DFT results

The (121) surface of Na3CuO2 in Ibam was studied in DFT-r2SCAN, where its γ_surf equals 0.64 J m-2.
Bi5S7 in C2/m was studied in r2SCAN+rVV10, where its mass density equals 6.84 g/cm3, its decomposition energy (negative if stable) equals 69 meV atom⁻¹, its atomization energy per atom equals 3.23 eV/atom and its density of states at the Fermi level equals 0.31 per eV per atom.
NiZnGa in P6_3/mmc was studied in DFT-r2SCAN, where its logarithmic average phonon frequency ω_log in r2SCAN equals 11.5 meV and its product λ⟨ω²⟩ of EPC constant and mean square phonon frequency equals 69.4 meV².
A (13-3)-oriented surface of MgZn2Se3 in Cc was studied in r2SCAN+rVV10, where its γ_surf equals 0.58 J m-2.
Within DFT-r2SCAN, HfZr3N4 in P-3m1 is found to have an incompressibility of 260 GPa.
Y3SiSe2 in Immm (spin-orbit: if heavy) was studied in DFT-r2SCAN, where its ρ_ph(300 K) along the best-conducting direction (r2SCAN, SOC-corrected where applicable) equals 17.06 μΩ·cm, its r2SCAN electrical resistivity anisotropy ratio (max/min, including any SOC correction) equals 1.22, its phonon-limited resistivity at 77 K from the Ziman formula (r2SCAN, including any spin-orbit correction) equals 2.78 μΩ·cm, its r2SCAN phonon-limited temperature coefficient of resistivity α at 300 K with any correction for spin-orbit coupling equals 0.369 % per K, its electron momentum relaxation time at 300 K (Drude model) equals 15.6 fs and its Drude plasma frequency calculated with r2SCAN equals 4.02 eV.
Pd7Ag in Fm-3m was studied in DFT-r2SCAN, where its G-modulus equals 54 GPa and its elastic modulus equals 147 GPa.
Cu7Ag in Fm-3m was studied in DFT-r2SCAN, where its average volume per atom equals 12.2 Å³ per atom.
Y4Ga4O11 in P1 was studied in DFT-HSE06, where its calculated band gap equals 2.80 eV.
Within r2SCAN+U with independent particles and r2SCAN+U's gap, Ca3Cr2O7 in Cmc21 is found to have a difference in optical absorption threshold between polarizations of 0.18 eV, an electronic contribution to the relative permittivity at the independent-particle level of 7.12 and an α(589 nm) of 13.99 per μm.
CaTi2SnO6 in Amm2 was studied in DFT-r2SCAN, where its κ_ph,a (300 K, r2SCAN BTE) equals 6.79 W/m-K, its κ_L along b at 300 K (r2SCAN, phonon BTE) equals 5.46 W/m-K, its c-axis lattice thermal conductivity at 300 K from the Boltzmann transport equation with r2SCAN equals 3.37 W/m-K, its thermal-conductivity-weighted median phonon mean free path at 300 K from r2SCAN BTE calculations equals 21.5 nm, its average lattice thermal conductivity κ_L at 300 K without isotope scattering (Boltzmann transport equation, r2SCAN) equals 5.26 W/m-K and its four-phonon (4ph) share of scattering among the phonons responsible for heat transport at 300 K from the Peierls–Boltzmann equation in r2SCAN equals 5.4 %.
Ba5In4Te4S7 in Imm2 was studied in DFT-r2SCAN, where its r2SCAN-BTE phonon thermal conductivity at 300 K, maximised over all directions equals 1.94 W/m-K.
KAg4In8 in I4/mmm was studied in DFT-r2SCAN, where its ρ_ph(300 K) along the best-conducting direction (r2SCAN, SOC-corrected where applicable) equals 22.44 μΩ·cm.
Within r2SCAN+rVV10, TlBS2 in R-3c is found to have a magnetization M of 0.00 Bohr magnetons per atom.
CdBeSe2 in I-42d was studied in DFT-r2SCAN, where its r2SCAN-BTE phonon thermal conductivity at 300 K, maximised over all directions equals 7.62 W/m-K.
Within DFT-r2SCAN, Cd3BeO4 in Pmn2_1 is found to have an average volume per atom of 13.2 Å³ per atom.
Hf2Ni in I4/mcm was studied in DFT-r2SCAN, where its E_f equals -0.33 eV/atom.
A (120)-oriented surface of AgCd2AlS4 in Pmn2_1 was studied in DFT-r2SCAN, where its γ_surf equals 0.40 J m-2.
Within DFT-r2SCAN, Zr3Ta2C5 in R-3m is found to have a phonon-limited resistivity at 300 K along the most conductive direction (r2SCAN) of 22.54 μΩ·cm, a r2SCAN electrical resistivity anisotropy ratio (max/min) of 1.04, an electrical resistivity due to phonon scattering at 77 K, calculated with Ziman's formula and the r2SCAN functional of 2.45 μΩ·cm, a phonon-limited (1/ρ)(dρ/dT) at T = 300 K from r2SCAN of 0.455 % per K, a Drude mean free time of electrons at 300 K from the r2SCAN functional of 8.0 fs and a Drude plasma frequency calculated with r2SCAN of 5.14 eV.
Pd3Tl2Sb in Cmcm was studied in DFT-r2SCAN, where its average volume per atom equals 20.4 Å³ per atom.
Within DFT-r2SCAN, a (10-17)-oriented surface of Mo4Ru in R-3m is found to have a γ_surf of 2.97 J m-2.
Within DFT-r2SCAN, Zr3Ni3Sb4 in I-43d is found to have a κ_ph,a (300 K, r2SCAN BTE) of 3.82 W/m-K, a κ_L along b at 300 K (r2SCAN, phonon BTE) of 3.82 W/m-K, a c-axis lattice thermal conductivity at 300 K from the Boltzmann transport equation with r2SCAN of 3.82 W/m-K, a thermal-conductivity-weighted median phonon mean free path at 300 K from r2SCAN BTE calculations of 27.8 nm, a four-phonon (4ph) share of scattering among the phonons responsible for heat transport at 300 K from the Peierls–Boltzmann equation in r2SCAN of 5.0 % and a largest principal value of the lattice thermal conductivity tensor at 300 K calculated with the r²SCAN functional of 3.82 W/m-K. As measured, it has a thermal conductivity of 4.3 W/(m K) (polycrystal, 295 K, measured total thermal conductivity) and a thermal conductivity of 4.588 W/(m K) (300 K).
Within DFT-r2SCAN, MnMoN2 in P6_3/mmc is found to have an incompressibility of 261 GPa.
Within DFT-r2SCAN, the (010) surface of Sr3ZnIn in Cmcm is found to have a work function of 2.61 eV.